DFT results

According to r²SCAN with independent particles and r²SCAN's gap, at long wavelengths, SbSr [P63/mmc] (gap: own, wavelength: 589, thickness: 500) has a long-wave refractive index by independent particles of 3.34 and a long-wave birefringence by independent particles of 0.734.
According to PBEsol with independent particles and PBEsol's gap, at long wavelengths, As2HNa5 [P4mm] (gap: own, wavelength: 589, thickness: 500) has a long-wave refractive index by independent particles of 3.05 and a long-wave birefringence by independent particles of 0.391.
At the r²SCAN with independent particles and HSE06's gap, at long wavelengths level, tetragonal potassium cadmium fluoride (gap: HSE06, wavelength: 589, thickness: 500) shows a long-wave refractive index by independent particles of 1.48 and a long-wave birefringence by independent particles of 0.004. In the lab, KCdF3 (Pnma) shows a refractive index of 1.46 (at 589 nm).
At the r²SCAN with independent particles and HSE06's gap, at long wavelengths level, potassium tritelluride [C2/c] (gap: HSE06, wavelength: 589, thickness: 500) shows a long-wave refractive index by independent particles of 2.80 and a long-wave birefringence by independent particles of 1.436.
According to r²SCAN with independent particles and HSE06's gap, at long wavelengths, niobium oxide dibromide [P2] (gap: HSE06, wavelength: 589, thickness: 500) has a long-wave refractive index by independent particles of 2.27 and a long-wave birefringence by independent particles of 0.393.
At the r²SCAN with independent particles and HSE06's gap, at long wavelengths level, O3Rb4Zn [P63/mmc] (gap: HSE06, wavelength: 589, thickness: 500) shows a long-wave refractive index by independent particles of 1.70 and a long-wave birefringence by independent particles of 0.077.
According to r²SCAN+rVV10 with independent particles and HSE06's gap, at long wavelengths, AsCuNa2 [Cmcm] (gap: HSE06, wavelength: 589, thickness: 500) has a long-wave refractive index by independent particles of 3.01 and a long-wave birefringence by independent particles of 0.866.
At the r²SCAN with independent particles and r²SCAN's gap, at long wavelengths level, NbSeCl [R3m] (gap: own, wavelength: 589, thickness: 500) shows a long-wave refractive index by independent particles of 3.31 and a long-wave birefringence by independent particles of 0.982.
According to r²SCAN+rVV10 with independent particles and HSE06's gap, at long wavelengths, Br5PtRhS [P-1] (gap: HSE06, wavelength: 589, thickness: 500) has a long-wave refractive index by independent particles of 2.76 and a long-wave birefringence by independent particles of 0.293.
According to r²SCAN with independent particles and HSE06's gap, at long wavelengths, AsIn3Se3 [Amm2] (gap: HSE06, wavelength: 589, thickness: 500) has a long-wave refractive index by independent particles of 2.72 and a long-wave birefringence by independent particles of 0.037.
At the r²SCAN with independent particles and HSE06's gap, at long wavelengths level, Y2TiSiO7 [Cm] (gap: HSE06, wavelength: 589, thickness: 500) shows a long-wave refractive index by independent particles of 1.81 and a long-wave birefringence by independent particles of 0.029.
At the r²SCAN+rVV10 with independent particles and HSE06's gap, at long wavelengths level, BeCs2GeSe4 [Fddd] (gap: HSE06, wavelength: 345, thickness: 500) shows a long-wave refractive index by independent particles of 2.09 and a long-wave birefringence by independent particles of 0.149.
At the r²SCAN with independent particles and vdW-DF-cx's gap, at long wavelengths level, InGa3SeS3 [P3m1] (gap: own, wavelength: 589, thickness: 500) shows a long-wave refractive index by independent particles of 2.79 and a long-wave birefringence by independent particles of 0.080.
According to r²SCAN+rVV10 with independent particles and r²SCAN+rVV10's gap, at long wavelengths, CsHgTe3Y [Cmcm] (gap: own, wavelength: 2000, thickness: 500) has a long-wave refractive index by independent particles of 2.78 and a long-wave birefringence by independent particles of 0.295.
At the r²SCAN+rVV10 with independent particles and HSE06's gap, at long wavelengths level, Bi2ClI [C2/m] (gap: HSE06, wavelength: 589, thickness: 500) shows a long-wave refractive index by independent particles of 2.99 and a long-wave birefringence by independent particles of 0.252.
According to r²SCAN+rVV10 with independent particles and HSE06's gap, at long wavelengths, cotunnite-type strontium chloride (gap: HSE06, wavelength: 589, thickness: 500) has a long-wave refractive index by independent particles of 1.77 and a long-wave birefringence by independent particles of 0.006. As measured, SrCl2 (Fm-3m) has a refractive index of 1.65 (at 589 nm).
At the r²SCAN with independent particles and HSE06's gap, at long wavelengths level, zinc aluminum selenide [Pmm2] (gap: HSE06, wavelength: 589, thickness: 500) shows a long-wave refractive index by independent particles of 2.39 and a long-wave birefringence by independent particles of 0.050.
According to r²SCAN with independent particles and HSE06's gap, at long wavelengths, K2P2Sn [Ibam] (gap: HSE06, wavelength: 589, thickness: 500) has a long-wave refractive index by independent particles of 2.42 and a long-wave birefringence by independent particles of 0.311.
At the r²SCAN+rVV10 with independent particles and HSE06's gap, at long wavelengths level, Ga3InSe4 [R3m] (gap: HSE06, wavelength: 589, thickness: 500) shows a long-wave refractive index by independent particles of 2.71 and a long-wave birefringence by independent particles of 0.006.
At the r²SCAN+D4 with independent particles and HSE06's gap, at long wavelengths level, Cu2HgI4 [I-4] (gap: HSE06, wavelength: 589, thickness: 500) shows a long-wave refractive index by independent particles of 2.42 and a long-wave birefringence by independent particles of 0.041. When Cu2HgI4 (I-42m) is measured, the refractive index is 2.168 (film, at 1064 nm).
At the PBEsol with independent particles and HSE06's gap, at long wavelengths level, YAgMgS3 [P3m1] (gap: HSE06, wavelength: 589, thickness: 500) shows a long-wave refractive index by independent particles of 2.42 and a long-wave birefringence by independent particles of 0.012.
At the r²SCAN+rVV10 with independent particles and HSE06's gap, at long wavelengths level, Be2Cl6Mg [C2] (gap: HSE06, wavelength: 589, thickness: 500) shows a long-wave refractive index by independent particles of 1.68 and a long-wave birefringence by independent particles of 0.007.
At the r²SCAN with independent particles and HSE06's gap, at long wavelengths level, MoSi2-type Al2Os (gap: HSE06, wavelength: 589, thickness: 500) shows a long-wave refractive index by independent particles of 3.70 and a long-wave birefringence by independent particles of 0.129.
At the r²SCAN+rVV10 with independent particles and HSE06's gap, at long wavelengths level, ClI2K [P2/m] (gap: HSE06, wavelength: 589, thickness: 500) shows a long-wave refractive index by independent particles of 2.09 and a long-wave birefringence by independent particles of 1.101.